SnNbS3Se in P3m1 by DFT (LDA) (remark: doubtful: it includes the strain energy of another functional's geometry) → E_f -0.73 eV atom⁻¹
2H-GaP by DFT (r2SCAN) (remark: doubtful: it includes the strain energy of another functional's geometry) → E_f -0.51 eV atom⁻¹ [experimental value: GaP (F-43m): formation enthalpy = -103.2 kJ/mol, or -0.5348 eV/atom (298 K, tin solution calorimetry)]
BiCa3PO8 in R3m by LAK (remark: doubtful: it includes the strain energy of another functional's geometry) → E_f -2.42 eV atom⁻¹
NbTi4N5 in C2/m by LAK (remark: doubtful: it includes the strain energy of another functional's geometry) → E_f -1.68 eV atom⁻¹
CdZnO2 in P-4m2 by RPBE → E_f -1.08 eV atom⁻¹
Pb2Co3Fe3C2 in Pmmm by SevenNet-0 (machine-learned potential) → E_f 0.25 eV atom⁻¹
CoPt2NiSi4 in Pm by MACE-MPA-0 (machine-learned potential) → E_f -0.60 eV atom⁻¹
Si6C5Ge in P3m1 by DFT (LDA) (remark: doubtful: it includes the strain energy of another functional's geometry) → E_f -0.05 eV atom⁻¹